Calculated properties

As measured, unstrained K1 Li1 Se1 (P4/nmm) has a volume of 24.62 Å³/atom (diffraction). Within DFT (PBEsol), K1 Li1 Se1 [P4/nmm, #129] (biaxially strained by +0.75% in the (110) plane) is found to have a volume of 24.1 Å³/atom.

In experiments on BAs (F-43m) at ambient pressure, the volume is 13.63 Å³/atom (diffraction). Within DFT (PBEsol), c-BAs (pressurized to 6 GPa) is found to have a volume of 13.1 Å³/atom.

Within DFT (PBE), As2 Ba1 Pb2 [P-3m1, #164] is found to have a volume of 33.8 Å³/atom.

In experiments on Ir1 O2 (P42/mnm), the volume is 10.68 Å³/atom (diffraction). Within PET-MAD-S 1.6 (machine-learned potential), Ir1 O2 [P4_2/mnm, #136] is found to have a volume of 10.6 Å³/atom.

When BN (F-43m) at ambient pressure is measured, the volume is 5.91 Å³/atom (diffraction). BN [F-43m] (at 4 GPa) was studied in r²SCAN+D3(BJ), where its volume equals 5.8 Å³/atom.

Experimentally, unstrained ZrN (Fm-3m) has a volume of 11.99 Å³/atom (diffraction). Within CHGNet 0.3.0 (machine-learned potential), rock-salt ZrN [Fm-3m] (-3% biaxial strain in the (001) plane) is found to have a volume of 12.0 Å³/atom.

As measured, unstrained Ti (P63/mmc) has a volume of 17.64 Å³/atom (diffraction). face-centered cubic Ti (biaxially strained by +0.8% in the (111) plane) was studied in optB86b-vdW, where its volume equals 17.0 Å³/atom.

In experiments on LiNbS2 (P63/mmc) at ambient pressure, the volume is 15.49 Å³/atom (diffraction). 2H-LiNbS2 [P6_3/mmc, #194] (pressurized to 12 GPa) was studied in PET-OMat-S (machine-learned potential), where its volume equals 14.2 Å³/atom.